First-principles data

Compound; Space group; Case; Functional; Remark; Computed smallest direct gap [eV]; experiment
Cd3SSe2; I-4m2; (100) surface, 6.5 Å film; HSE06@PBE; -; 2.312; -
orthorhombic magnesium germanium nitride; -; -; HSE06@PBE; -; 4.286; MgGeN2 (Pna21): band gap = 4.28 eV (film, optical transmittance)
Ga₂AlP₃; Imm2; (010) slab, 17.5-Å-thick slab; PBE0@PBE; -; 3.154; -
rutile-type silica; -; (110) slab, 11.9-Å-thick slab; HSE06@PBE; -; 5.997; bulk SiO2 (P42/mnm): optical gap = 8.75 eV (single crystal, 290 K, optical absorption threshold)
InGaAlP₃; Cm; (010) slab, 5.9-Å-thick slab; GGA-PBE; -; 0.867; -
vacancy-ordered double perovskite cesium hexabromoplatinate; Fm3̄m; -; HSE06@PBE; -; 2.406; optical gap = 1.88 eV (powder)
orthorhombic arsenic; -; two-dimensional crystal, thickness 1 layer; DFT-LDA; -; 0.261; bulk As (Cmce): band gap = 0.29 eV (quoted from a scanning tunnelling study)
GaAlAs2; P3m1; (11-20) surface, 8.0 Å film; HSE06@PBE; -; 2.327; -
Ge (germanium); -; (110) slab, 18.3-Å-thick slab passivated with hydrogen; HSE; -; 1.053; -
anatase titanium dioxide; -; (110) slab, 5.3-Å-thick slab; HSE; -; 4.455; bulk TiO2 (anatase, I41/amd): smallest direct gap = 3.5 eV
CsTlI₂; P3̄m1; (101̄0) slab, 4.5-Å-thick slab; HSE06@PBE; -; 3.537; -
Hf₂SSe₃; C2/m; two-dimensional crystal, thickness of 2 layers; r²SCAN; -; 0.858; bulk Hf2SSe3 (alloy, P-3m1): band gap = 1.35 eV (300 K, optical absorption edge)
MgAs₂O₆; P4₂/mnm; (100) slab, 8.9-Å-thick slab; HSE06@PBE; -; 3.445; -
BN (boron nitride); P6̄m2; two-dimensional crystal, thickness 1 layer; HSE06@PBE; -; 6.136; BN (hexagonal layered, P63/mmc): smallest direct gap = 6.36 eV (film, 300 K, photocurrent excitation spectroscopy)
Ga₄GeS₈; C2/m; -; HSEsol; -; 1.594; -
Ge₂SSe; P2₁/m; two-dimensional crystal, thickness of 2 layers; HSE06@PBE; -; 1.770; bulk Ge2SSe (alloy, Pnma): smallest direct gap = 1.38 eV (polarised absorption and photoreflectance)
tetragonal bismuth oxychloride; -; two-dimensional crystal, thickness of 2 layers; HSE06@PBE; -; 4.310; bulk BiOCl (P4/nmm): smallest direct gap = 3.5 eV (298 K, optical absorption)
SrMg₂FeH₈; P3̄m1; (101̄0) slab, 11.7-Å-thick slab; MS2; doubtful; 2.650; -
MgZnO₂; P3m1; (112̄0) slab, 9.9-Å-thick slab; revPBE; -; 2.130; MgZnO2 (alloy, P63mc): band gap = 4.5 eV (film)
CaMgGe2Si2; R3m; (11-20) surface, 7.7 Å film; GGA-PBEsol; doubtful: the gap is so narrow that the bands may be crossed or inverted; 0.043; -
NaBiS₂ (sodium bismuth sulfide); Fdd2; -; PBE+D3(BJ); -; 1.303; NaBiS2 (alloy, Fm-3m): band gap = 1.4 eV (nanostructure, optical absorption)
KSrCO3F; P-6m2; (11-20) surface, 13.1 Å film; r²SCAN; -; 4.275; bulk KSrCO3F (P-6m2): optical gap = 6.36 eV (single crystal, UV transmission cut-off wavelength)
zinc-blende GaN; F-43m; -; DFT-LDA; -; 1.559; band gap = 3.3 eV (cubic)
Cs₂BrI; P4/mmm; -; r²SCAN; -; 4.524; -
MgZnSSe; P3m1; (112̄0) slab, 4.0-Å-thick slab; HSE06@PBE; -; 4.050; -
trirutile magnesium tantalate; -; -; GGA-PBEsol; -; 2.933; band gap = 4.28 eV (absorption edge in optical transmission)
CdZnS₂; P3m1; (112̄0) slab, 3.9-Å-thick slab; HSE06@PBE; -; 3.572; -
GaAlN₂; Pmn2₁; (100) slab, 4.8-Å-thick slab; HSE06@PBE; -; 2.745; -
ScInAlN₃; P3m1; (112̄0) slab, 9.4-Å-thick slab; GGA-PBEsol; -; 0.396; -
MgZnTe₂; R3m; (112̄0) slab, 6.6-Å-thick slab; HSE06@PBE; -; 2.767; -
LuNbO₄ (lutetium niobate); I4₁/amd; -; HSE06@PBE; -; 6.061; -
AuAlAsBr; Cc; (010) slab, 22.8-Å-thick slab; HSE06@PBE; -; 2.272; -